| compound | space group | system | functional | remark | result | experimental value |
|---|---|---|---|---|---|---|
| Ca2Pd6Ge3 | P-62m | (10-10)-oriented surface, 12.6 Å film | DFT-r2SCAN | - | density of states within about 0.2 eV of the Fermi energy 0.434 states/eV per atom | - |
| Ca3MnGa3Ge2 | P-62m | (10-10)-oriented surface, 6.0 Å film | DFT-HSE06 | - | density of states within about 0.2 eV of the Fermi energy 0.500 states/eV per atom; spin polarization near EF 16.38 %; largest local magnetic moment (spin contribution) 4.420 μ_B | - |
| Hf2Mo3Si4 | P2_1/c | (010)-oriented surface, 10.0 Å film | HSEsol | - | density of states within about 0.2 eV of the Fermi energy 0.340 states/eV per atom | - |
| HfPtPd2 | - | (100)-oriented film, about 10 Å thick ({110} on the underlying tetragonal axes), with Ag for the outermost Pd | DFT (LDA) | - | density of states within about 0.2 eV of the Fermi energy 0.513 states/eV per atom | - |
| YAuCuSi2 | I-4m2 | (100)-oriented surface, 6.1 Å film | DFT-HSE06 | doubtful | density of states within about 0.2 eV of the Fermi energy 0.351 states/eV per atom | - |
| IrAl3 | Cmcm | (001)-oriented surface, 4.2 Å film | DFT-PBEsol | - | density of states within about 0.2 eV of the Fermi energy 0.728 states/eV per atom | - |
| Sc3Zn4Al2 | C2/m | - | BEEF-vdW | - | density of states within about 0.2 eV of the Fermi energy 0.690 states/eV per atom | - |
| VFeSb | P6_3/mmc | - | DFT-HSE06 | - | density of states within about 0.2 eV of the Fermi energy 0.343 states/eV per atom; spin polarization near EF -22.44 %; largest local magnetic moment (spin contribution) 2.487 μ_B | - |
| ScPtAgIn | F-43m | (110)-oriented surface, 7.0 Å film | DFT-r2SCAN | doubtful | density of states within about 0.2 eV of the Fermi energy 0.471 states/eV per atom | - |
| LaN2 | C2/c | - | DFT-PBEsol | - | density of states within about 0.2 eV of the Fermi energy 0.502 states/eV per atom; arithmetic mean of the Voigt and Reuss shear moduli 46.58 GPa; Young's modulus (Voigt–Reuss–Hill average) 122.4 GPa; Voigt-Reuss-Hill Poisson ratio ν_VRH 0.314; polycrystalline P-wave velocity 5.137 km/s; isotropic aggregate VS 2.673 km/s | - |
| La2PtPd | - | (11-20)-oriented film, about 8 Å thick ({110} on the underlying cubic axes), with Gd for the outermost La | DFT-PBEsol | doubtful | density of states within about 0.2 eV of the Fermi energy 1.470 states/eV per atom | - |
| Pd6InBi2 | P-62m | (10-10)-oriented surface, 19.5 Å film | DFT-HSE06 | - | density of states within about 0.2 eV of the Fermi energy 0.248 states/eV per atom | - |
| SnAs | - | (100) film, about 8 Å thick, with In for the outermost Sn | DFT-r2SCAN | doubtful | density of states within about 0.2 eV of the Fermi energy 0.336 states/eV per atom | - |
| CePd2Si2 | I4/mmm | - | DFT-r2SCAN | - | density of states within about 0.2 eV of the Fermi energy 0.768 states/eV per atom; spin polarization near EF 31.98 %; largest local magnetic moment (spin contribution) 0.733 μ_B | ordered moment = 0.7 μB (tetragonal ThCr2Si2 type, for Ce, neutron scattering) |
| HfWN | P3m1 | - | r2SCAN+D3(BJ) | - | density of states within about 0.2 eV of the Fermi energy 0.299 states/eV per atom; average Fermi velocity 6.526 10⁵ m/s | - |
| Nb5Se4 | I4/m | - | HSEsol | - | density of states within about 0.2 eV of the Fermi energy 0.401 states/eV per atom | - |
| YMnSiN | - | (100)-oriented film, about 7 Å thick (on the ordered crystal's own axes), with Fe for the outermost Mn | DFT-r2SCAN | - | density of states within about 0.2 eV of the Fermi energy 0.372 states/eV per atom; spin polarization near EF -25.90 %; largest local magnetic moment (spin contribution) 2.214 μ_B | - |
| YNiGe2 | Cmcm | (001)-oriented surface, 6.2 Å film | HSE03 | - | density of states within about 0.2 eV of the Fermi energy 0.666 states/eV per atom | - |
| iridium trioxide | R-3c | (11-20)-oriented surface, 12.0 Å film | vdW-DF2 | - | density of states within about 0.2 eV of the Fermi energy 0.526 states/eV per atom | - |
| TiSbTe | Immm | - | HISS | - | density of states within about 0.2 eV of the Fermi energy 0.130 states/eV per atom | - |
| Ca4IrCu | C2/c | (001)-oriented surface, 8.0 Å film | DFT-r2SCAN | - | density of states within about 0.2 eV of the Fermi energy 0.726 states/eV per atom | - |
| Sr3Au2Sn2 | C2/m | (001)-oriented surface, 15.1 Å film | DFT-r2SCAN | - | density of states within about 0.2 eV of the Fermi energy 0.770 states/eV per atom | - |
| LaNb2Al4 | I4/mmm | (100) surface, 3.5 Å film | HSE03 | - | density of states within about 0.2 eV of the Fermi energy 1.043 states/eV per atom | - |
| Sc4SnBiN2 | P-6m2 | - | DFT (LDA) | - | density of states within about 0.2 eV of the Fermi energy 0.458 states/eV per atom | - |